DFT results

Al2B4N5Sb [P3m1] by PBE+D3(BJ) -> volume 9.9 Å³ per atom
chalcopyrite zinc germanium arsenide [#122], +1.5% uniaxial strain along [001] by PBE -> mean transverse strain -0.464 %
CrBr$_3$ (chromium tribromide), two-dimensional crystal, +0.5% biaxial strain in its plane by MACE-MPA-0 (machine-learned potential) -> energy relative to the unstrained cell 0.313 meV/atom, mean in-plane stress, positive in tension 0.216 N/m
CrAgLaO$_4$ [#129] by PBE+U -> energy of formation -2.25 eV per atom
double perovskite BiYBa$_2$O$_6$ by PBEsol -> volume 15.7 Å³ per atom [experiment: volume 15.73 Å³/atom (diffraction)]
rhombohedral B$_{13}$N$_2$, at 4 GPa by r2SCAN -> lattice constant a 5.454 Å, lattice constant c 12.32 Å, density 2.646 g/cm³, mean distance to the nearest neighbour 1.589 Å, shortest distance from N to its first shell of neighbours 1.414 Å, longest distance from N to its first shell of neighbours 1.560 Å [experiment: B13N2 (R-3m) at ambient pressure: a = 5.458, c = 12.253 Å (polycrystal, X-ray diffraction), density 2.666 g/cm³]
Ru$_3$Ta [#221] by r2SCAN -> density of states within about 0.2 eV of the Fermi level 1.062 states/eV per atom, mean Fermi velocity 5.052 10⁵ m/s, shear modulus (Hill average) 135.1 GPa, Young's modulus (Hill average) 351.1 GPa, elastic constant C11 408.9 GPa, elastic constant C12 234.3 GPa
cubic strontium molybdate(IV) [#221] by PBEsol -> density of states within about 0.2 eV of the Fermi level 0.350 states/eV per atom
PbCd$_2$BeSe$_4$ [#25] by LDA -> mean electron mass 0.17 electron masses
MgGeN$_2$ (magnesium germanium nitride) [#156] by RPBE -> shear modulus (Hill average) 62.50 GPa, Young's modulus (Hill average) 157.7 GPa, elastic constant C11 200.1 GPa, elastic constant C12 75.98 GPa, elastic constant C13 48.87 GPa, elastic constant C33 242.9 GPa
SnSi$_{11}$ [#115], +2% biaxial strain in the (001) plane by HSE06 -> theoretical band gap 0.70 eV
MnMgOSe [#6], on the lattice of MgMnOS by PBEsol -> largest spin moment on one atom 4.506 μB